PtSnS<sub>2</sub>Te<sub>2</sub> [#10], (001) biaxial strain, ε = +1.5%; optB86b-vdW; computed band gap 0.00 eV
CoRu [#156]; DFT (PBEsol); average volume per atom 11.9 Å3/atom
Na2CO3 [C2/m], -0.75% biaxial strain in the (001) plane; DFT (PBE); effective mass of electrons 0.61 m₀
Rb2IBr [P4/mmm], on the lattice of Cs2IBr; PBE+D3; K<sub>0</sub> 8 GPa
SrB<sub>6</sub> [#221]; DFT (PBE) (remark: without LO-TO splitting); highest optical phonon frequency at Γ 1201 cm-1
SiC [#44]; DFT (PBE); K<sub>0</sub> 183 GPa [observed: SiC (phase not stated): bulk modulus = 224 GPa]
rock-salt YSb [Fm-3m]; DFT-LDA; K<sub>0</sub> 69 GPa [observed: bulk modulus = 58 GPa (synchrotron powder X-ray diffraction under pressure)]
greenockite (CdS), (0001) biaxial strain, ε = -1%; LDA (VWN); computed min. direct gap 0.921 eV [observed: unstrained CdS (P63mc): band gap = 2.4 eV (bulk)]